As measured, Ge (Fd-3m) has a volume of 22.63 Å³/atom (298 K, diffraction). Calculations on Ge [P2₁/m] with GFN1-xTB (tight binding) yield a volume of 25.0 Å³ per atom.
In experiments on BS (R-3m), the highest zone-centre phonon is 1041 cm⁻¹ (rhombohedral layered r-BS, powder, Raman scattering). Calculations on rhombohedral BS with rev-vdW-DF2 (remark: without LO-TO splitting) yield a highest zone-center phonon of 1031 cm⁻¹.
With HSE06, we obtain for BaGe₂Li₂Mg₂ [R3̄m] a formation energy of -0.49 eV per atom.
Calculations on AgCu₂Pt [I4̄m2] with PBEsol yield a bulk modulus of 179 GPa.
Calculations on Ir₂MoTa [Pmmm] with MS1 (remark: doubtful: it includes the strain energy of another functional's geometry) yield a formation energy of -0.47 eV per atom.
With PET-MAD-S 1.6 (machine-learned potential), we obtain for As₄CdSi₂Zn [I4̄] an elastic constant C44 of 50.50 GPa, a Poisson's ratio (Hill average) of 0.256, a longitudinal speed of sound in a polycrystal of 4.923 km/s, a transverse speed of sound in a polycrystal of 2.820 km/s and an elastic Debye temperature of 329.3 K.
Calculations on Al₃Rh₂Ru [P4/mmm] with PBEsol (remark: without LO-TO splitting) yield a highest zone-center phonon of 397 cm⁻¹.
With PBEsol, we obtain for Cd₂GeSe₄ [I4̄] an electron effective mass of 0.10 electron masses.
With r²SCAN, we obtain for CaSn₅Te₆ [C2/m] (remark: without LO-TO splitting) a highest zone-center phonon of 165 cm⁻¹.
With r²SCAN, we obtain for FrI₂K [R3̄m] (biaxial ε_∥ = -1.5%, (0001) plane) an energy relative to the unstrained cell of 0.927 meV/atom and a mean in-plane stress, positive in tension of -0.187 GPa.
Calculations on GeO₈SnSr₄ [C2/m] with SevenNet-0 (machine-learned potential) (remark: without LO-TO splitting) yield a highest zone-center phonon of 702 cm⁻¹.
Calculations on Lu2C3N6 [C2/m] with optB88-vdW yield an electron effective mass of 0.76 electron masses.
Calculations on SrCoF6 [R-3m] with WC yield a density of states within about 0.2 eV of the Fermi level of 0.727 states/eV per atom, a spin polarisation near the Fermi level of -99.94 % and a largest spin moment on one atom of 0.745 μB.
Calculations on BrCl₃Zn₂ [Pmm2] with HSE06+D3(BJ) yield an electron effective mass of 0.35 electron masses.
Calculations on Mg2BeS3 [Cc] with r2SCAN-L yield a volume of 19.3 Å³ per atom.
Calculations on Ba2TiOS3 [Immm] (on the lattice of Ba2HfOS3) with optB88-vdW yield a theoretical smallest direct gap of 0.770 eV.